Computed values

ordered MoSe1.5Te0.5 [No. 31]
functional: HSE06@PBE
theoretical bandgap energy: 1.11 eV
measured: MoSe1.5Te0.5 (alloy, P63/mmc): optical gap 1.42 eV (1 layer, photoluminescence peak)

intermetallic AuGaSn [No. 107]
functional: PET-OMat-S (machine-learned potential)
lowest q = 0 optical phonon frequency ν_opt (minus sign if imaginary): 21.75 1/cm